crystal & space group & case & functional & remark & calculated band gap [eV] & measured \\
\hline
In$_2$AlP$_2$Sb & I$\bar{4}$m2 & - & revTPSS & - & 0.51 & - \\
CaMg$_2$Sb$_2$ & P$\bar{3}$m1 & - & GW (G₀W₀@PBEsol) & - & 1.42 & - \\
BN & F$\bar{4}$3m & (111) plane strained biaxially by +1% & GW (G₀W₀@PBE) & - & 6.00 & unstrained BN (cubic, F-43m): band gap = 6.4 eV \\
KCl & - & - & GW (G₀W₀@PBEsol) & - & 8.04 & optical gap = 7.8 eV (lowest absorption peak) \\
K$_4$ZnAs$_2$ & R$\bar{3}$m & (0001) plane strained biaxially by +1% & DFT (LDA) & - & 0.81 & - \\
BeSO4 & I-4 & +2.4% biaxial strain in the (001) plane, other dimensions held & GLLB-SC & - & 11.30 & - \\
AlB2-type ZrB$_2$ & - & under biaxial strain of +1% in the (10$\bar{1}$0) plane, other dimensions fixed & DFT (PBE) & - & 0.00 & - \\
CsCl-type CaPd & Pm$\bar{3}$m & - & rSCAN & - & 0.00 & - \\
vacancy-ordered double perovskite PtCs2Cl6 & - & - & HSE06@PBE & - & 3.38 & optical gap = 2.16 eV (powder) \\
NaTlO$_2$ & R$\bar{3}$m & - & PBE0@PBE & - & 2.43 & - \\
rock-salt CsCl & Fm-3m & - & HSE06@PBE & - & 6.29 & CsCl (Pm-3m): band gap = 8.3 eV \\
Hg2ZnTe3 & P3m1 & - & hybrid DFT (HSE06) & - & 0.34 & - \\
Ta$_2$WN$_3$ & P$\bar{6}$ & in the Ta$_2$NbN$_3$ lattice & DFT (r2SCAN) & - & 0.00 & - \\
GeSiC2 & P-6m2 & +1.5% shear strain between [11-20] and [0001] & PBE+D3 & - & 1.57 & - \\
hexagonal La$_2$O$_3$ & - & at 4 GPa & DFT (r2SCAN) & - & 4.25 & La2O3 (P-3m1) at ambient pressure: band gap = 5.4 eV (single crystal, optical absorption edge) \\
rock salt PbS & - & - & PBEsol+SOC & doubtful: the gap is so narrow that the bands may be crossed or inverted & 0.12 & band gap = 0.42 eV (300 K) \\